DFT results

Co3 Ni5 O16 (space group R3̄m) by r2SCAN -> volume 10.1 Å³/atom
Nb2 Pd1 Se6 (space group C2/m) by r2SCAN+rVV10 -> volume 22.2 Å³/atom
Nb1 O4 Sb1 (space group C2/c) by r2SCAN -> volume 13.2 Å³/atom; vs observed: Nb1 O4 Sb1 (Pna21): volume = 13.47 Å³/atom (diffraction)
Ge4 In2 Ir4 Sr1 (space group I4̄2m) by r2SCAN -> volume 19.2 Å³/atom
N2 U1 Zr1 (space group R3̄m) by r2SCAN -> volume 13.3 Å³/atom
C1 La3 Li2 (space group I4/mmm) by r2SCAN -> volume 28.3 Å³/atom
Mo1 O3 (space group C2) by r2SCAN -> volume 15.1 Å³/atom; vs observed: Mo1 O3 (Pnma): volume = 12.68 Å³/atom (293 K, diffraction)
Mo1 O32 Sn11 Ti4 (space group Fmmm) by r2SCANh -> volume 11.5 Å³/atom
ordered TiGe₀.₅Si₀.₅ (space group P2₁/m) by r2SCAN -> volume 15.3 Å³/atom
Co3 Cu1 Ge4 (space group Pm) by r2SCAN -> volume 13.3 Å³/atom
spinel Sn₃N₄ (space group Fd3̄m) by PBEsol -> volume 13.2 Å³/atom
TiWO5 (space group Pnma) by r2SCAN+U -> volume 16.8 Å³/atom
Al1 Li2 Na1 S3 (space group Pnma) by HSE06+D3 -> volume 19.3 Å³/atom
C1 Mg2 Mo2 (space group P3̄m1) by r2SCAN-L -> volume 15.8 Å³/atom
Sn (space group P43212) by r2SCAN+rVV10 -> volume 30.3 Å³/atom; vs observed: Sn (I41/amd): volume = 27.06 Å³/atom (298 K, diffraction)
Cu2 Ir1 Zn5 (space group P4/mmm) by r2SCAN -> volume 13.0 Å³/atom
ordered Mg₀.₅Hg₀.₂₅Zn₀.₂₅Se (space group I4̄2m) by r2SCAN+rVV10 -> volume 25.7 Å³/atom
Ag2 Be1 S2 Se2 Si1 (space group Pc) by r2SCAN+rVV10 -> volume 20.6 Å³/atom
Ti3Pt2C2 (space group P63mc) by r2SCAN -> volume 12.6 Å³/atom
ordered Sr₀.₇₅Ca₀.₂₅Bi₃ (space group P4/mmm) by r2SCAN+rVV10 -> volume 31.2 Å³/atom
Ta4AsSe (space group P4mm) by r2SCAN+rVV10 -> volume 18.2 Å³/atom
Ni2 Ta1 Te2 (space group Pnma) by r2SCAN+rVV10 -> volume 19.8 Å³/atom; vs observed: volume = 19.68 Å³/atom (diffraction)
Co7 Fe1 Si16 (space group Fm3̄m) by r2SCAN -> volume 12.5 Å³/atom
K1 N2 O2 Zr3 (space group R3m) by r2SCAN -> volume 13.3 Å³/atom